| formula | symmetry | system | method | remark | result | experimental value |
|---|---|---|---|---|---|---|
| Ca2SnO4 | Pbam | +3% biaxial strain in the (100) plane | HSE | - | theoretical smallest direct gap 4.261 eV; energy relative to the unstrained cell 18.26 meV/atom; mean in-plane stress, positive in tension 7.356 GPa | unstrained Ca2SnO4 (Pbam): band gap 5.05 eV |
| MgSiO3 post-perovskite | - | +1.2% uniaxial strain parallel to [100] | HSE | - | theoretical smallest direct gap 6.915 eV; energy relative to the unstrained cell 2.076 meV/atom; uniaxial stress, positive in tension 7.143 GPa | unstrained MgSiO3 (enstatite, Pbca): band gap 8.8 eV (300 K, normal-incidence specular reflectance) |
| HfZr3O8 | I-42m | under biaxial strain of +1.5% in the (100) plane | TPSS | - | theoretical smallest direct gap 4.240 eV | - |
| CsLuCl2Br2 | R3m | - | HSE06@PBE | - | theoretical smallest direct gap 5.901 eV | - |
| C5H4F2OS2 | C2/c | - | r2SCAN+D3(BJ)-ATM | - | theoretical smallest direct gap 3.602 eV | - |
| CsGeTaS5 | P-1 | under biaxial strain of +3.6% in the (001) plane | PBE0 | - | theoretical smallest direct gap 2.826 eV | - |
| ZnCu2GeSe4 | I-4 | - | HSE | - | theoretical smallest direct gap 1.236 eV; median energy of the optical transitions 5.496 eV | band gap 1.38 eV (powder, diffuse reflectance) |
| C8H22N2O20 | P-1 | at 4.5 GPa | HSE06+D3(BJ) | - | theoretical smallest direct gap 4.721 eV | C8H22N2O20 (P-1) at ambient pressure: optical gap 4.01 eV |
| MgSn3S4 | R-3m | in the unit cell of MgPb3S4 | HSE | - | theoretical smallest direct gap 0.498 eV | - |
| epsilon-Bi2O3 | Pccn | +2% uniaxial strain parallel to [100] | optB88-vdW | - | theoretical smallest direct gap 2.250 eV | unstrained Bi2O3 (β, tetragonal, P-421c): band gap 2.58 eV |
| CdS | P42/mnm | - | GGA-PBEsol | - | theoretical smallest direct gap 1.173 eV | CdS (wurtzite, P63mc): band gap 2.5 eV (bulk) |
| C3H6MoN2O6 | P21/m | - | LDA+U | - | theoretical smallest direct gap 2.819 eV | - |
| CsBrF2 | P63/mmc | on the lattice of CsIF2 | BLYP | - | theoretical smallest direct gap 2.500 eV | - |
| Ga5N2P2As | Imm2 | +2% uniaxial strain parallel to [010] | GW (G0W0 from r2SCAN) | - | theoretical smallest direct gap 1.437 eV | - |
| ZrSnSe2S2 | P-4 | at 6 GPa | rSCAN | - | theoretical smallest direct gap 1.120 eV | - |
| AlGaTe2 | Cm | +3% (001) biaxial strain, out-of-plane dimension fixed | DD-r2SCANH | - | theoretical smallest direct gap 1.607 eV | - |
| Sn3Si3N8 | C2 | +1.5% uniaxial strain along [001] | GW (G0W0 from r2SCAN) | - | theoretical smallest direct gap 3.035 eV | - |
| TlSbP2S6 | P21 | - | HSE | - | theoretical smallest direct gap 3.076 eV | band gap 2.34 eV (powder, diffuse reflectance) |
| BaHfSe3 | Amm2 | - | LDA | doubtful: the gap is so narrow that the bands may be crossed or inverted | theoretical smallest direct gap 0.601 eV | - |
| C2H10N2O5 | P21212 | - | r2SCAN+D3(BJ) | - | theoretical smallest direct gap 3.793 eV | - |
| Pb2LaBiO6 | C2/m | in the unit cell of Ba2LaBiO6 | GW (G0W0 from r2SCAN) | - | theoretical smallest direct gap 2.794 eV | - |
| Ba4N2HCl | R-3m | - | HSE | - | theoretical smallest direct gap 2.063 eV | - |
| C6N12O16 | P21/c | - | r2SCAN+D3(BJ)-ATM | - | theoretical smallest direct gap 3.008 eV | - |
| C12H12N2Te2 | P-1 | at 1 GPa | RS-DDH | - | theoretical smallest direct gap 2.889 eV | - |
| He | Im-3m | at 1.5 GPa | r2SCAN+D3(BJ) | - | theoretical smallest direct gap 20.50 eV | - |
| Mg3MoO6 | R3 | - | LDA+U | - | theoretical smallest direct gap 2.580 eV | - |
| ZrSe3 | P21/m | +3% (001) biaxial strain, out-of-plane dimension fixed | HSE06+D3(BJ) | - | theoretical smallest direct gap 1.593 eV | - |
| Sc2VAsO8 | Amm2 | under biaxial strain of +2.25% in the (001) plane | evGW0@r2SCAN | - | theoretical smallest direct gap 6.280 eV; median energy of the optical transitions 10.77 eV | - |
| La2TaNbO8 | P2 | sheared by +2.25% between the [100] and [010] axes | MGGAC | - | theoretical smallest direct gap 4.419 eV | - |
| LiHg2InSe2S2 | P-4 | +2% biaxial strain in the (001) plane, other dimensions held | GGA-PBEsol | - | theoretical smallest direct gap 0.564 eV | - |
| In2Al3As4Sb | I-4m2 | - | mTASK | - | theoretical smallest direct gap 2.075 eV | - |
| Ca6SO2I6 | P-31m | - | HSE06+D3(BJ) | - | theoretical smallest direct gap 3.655 eV; hole mass (harmonic mean over directions) 0.543 m_e; shear modulus (Hill average) 15.06 GPa; Young's modulus (Hill average) 38.82 GPa; elastic constant C11 65.76 GPa; elastic constant C12 29.13 GPa | - |